We ran SCAN on Ca2AsI (space group P3m1) and found that its ΔH_f is -1.6 eV atom⁻¹.
When NaScTe2 (space group P63/mmc) is calculated with HSE06, the computed lowest direct bandgap is 2.074 eV.
When C5H5FBrN (space group P2_1/m) is calculated with HSE06+D3, the computed lowest direct bandgap is 3.605 eV.
We ran OFR2 on Ge14PbSi (space group P3m1) and found that its mean density of states in a window of roughly ±0.4 eV centred on E_F is 0.101 states/eV per atom.
We ran BLYP on CoNiSi2 (space group P2_1) (+2.4% biaxial strain parallel to (010)) (remark: doubtful: the average over energy may be far from the value at the Fermi level itself, and can even change the other way) and found that its mean density of states in a window of roughly ±0.2 eV centred on E_F is 0.405 states/eV per atom.
We ran rVV10 on C7H6N2 (space group P21) (at 1.5 GPa) and found that its mean atomic volume is 9 Å³ per atom. Measurements on C7H6N2 (P21) at ambient pressure find a volume of 9.55 Å³/atom (110 K, diffraction).
When Ge2H6O2Se (space group Cmcm) is calculated with r²SCAN+D3(BJ)-ATM, the min. optical phonon freq. at Γ (imag. as negative) is -37.99 1/cm, the average ε_∞ is 3.312 and the directionally averaged long-wavelength refractive index is 1.820.
When C8H6Te2 (space group P21/c) (at 1 GPa) is calculated with r²SCAN+D3(BJ), the mean atomic volume is 12 Å³ per atom.
When TiNi5Cu2 (space group I4/mmm) (+0.8% biaxial strain in the (001) plane) is calculated with HSE06, the computed electronic band gap is 0.0 eV.
When Ag2NiO4Pb (space group P2/m) (fixed Na2NiPbO4 cell) is calculated with PBEsol+DMFT, the computed electronic band gap is 0.0 eV.
We ran r²SCAN on AgBa5Zn4 (space group P4/mmm) and found that its incompressibility is 23 GPa.
When Co2Ru3 (space group I4/mmm) is calculated with PBEsol+DMFT, the maximum dynamically screened moment of a d shell in the paramagnetic state is 0.569 μB, the largest unscreened (instantaneous) d-shell local moment is 1.588 μB and the mass enhancement m*/m is 1.684.
We ran r²SCAN+D3(BJ) on HHfITe (space group R3m) and found that its m_e* is 0.65 m_e.
When wolframite-type InVO4 (space group P2/c) (+1.6% biaxial strain in the (001) plane) is calculated with PBEsol, the computed electronic band gap is 1.6 eV.
We ran PET-MAD-S 1.6 (machine-learned potential) on Pt3Zr2 (space group Cmcm) and found that its ΔH_f is -1.1 eV atom⁻¹.
We ran r²SCAN on monoclinic strontium carbide and found that its Debye temperature derived from elastic moduli is 279.5 K.
When BaFS2Sb (space group P2_1/c) is calculated with r²SCAN+D3(BJ), the mean radius of the first coordination shell around the sulfur site is 2.464 Å.
We ran r²SCAN on ZrSc2Pt3Cd3 (space group Amm2) and found that its ΔH_f is -0.8 eV atom⁻¹.
When C6H8Cl2N2Pd (space group P2/c) (+1% biaxial strain in the (010) plane) is calculated with LDA, the computed lowest direct bandgap is 1.223 eV.
We ran r²SCAN on CoZnAl2 (space group Cmcm) and found that its ρ_calc is 5.464 g/cm^3, its mean NN distance is 2.433 Å, its a-axis lattice constant is 2.938 Å, its unit-cell parameter b is 9.481 Å, its unit cell dimension c is 7.780 Å and its mean distance d_avg of the 13 nearest atoms from the Zn site is 2.778 Å.
We ran AK13 on CrGaB2O6 (space group R-3) (+2.25% uniaxial strain along [0001]) and found that its magnetic moment per atom is 0.3 μB per atom.
When ZnNiO2 (space group Pmmm) is calculated with r²SCAN, the ΔH_f is -1.3 eV atom⁻¹.
We ran HSE06 on CdCl6RbSb (space group P312) and found that its computed electronic band gap is 4.3 eV.
We ran GFN1-xTB (tight binding) on NbWMoSe6 (space group Cm) (-3% biaxial strain in the (010) plane) and found that its mean density of states in a window of roughly ±0.2 eV centred on E_F is 0.783 states/eV per atom.
We ran PET-OMAD-S (machine-learned potential) on Rb2CdSiTe4 (space group I-42m) and found that its mean atomic volume is 34 Å³ per atom.
When Fe6Cu3PdNi2 (space group P4/mmm) (-2.25% biaxial strain in the (001) plane, other dimensions held) is calculated with r²SCAN, the magnetic moment per atom is 1.6 μB per atom.
We ran SevenNet-l3i5 (machine-learned potential) on TaNi5 (space group P-62m) and found that its ΔH_f is -0.3 eV atom⁻¹.
When Mg3ZnPb2S4Se2 (space group P1) is calculated with r²SCAN, the ΔH_f is -1.1 eV atom⁻¹.
We ran r²SCAN on Ag5Al4 (space group Immm) (-2.4% biaxial strain parallel to (010)) and found that its maximum first-shell Al–neighbour separation r_max is 3.079 Å and its strain component in the direction normal to (010) is 4.668 %.
We ran HSE06 on neptunium disilicide (space group C2/c) (+3% biaxial strain parallel to (001)) and found that its magnetic moment per atom is 0.0 μB per atom.
When NaO12Sr4Ta3 (space group Im-3m) is calculated with r²SCAN+rVV10, the mean atomic volume is 13 Å³ per atom.
We ran LDA on Al2CoMnRh2Ti2 (space group P-4m2) (remark: doubtful: it includes the strain energy of another functional's geometry) and found that its ΔH_f is -0.8 eV atom⁻¹.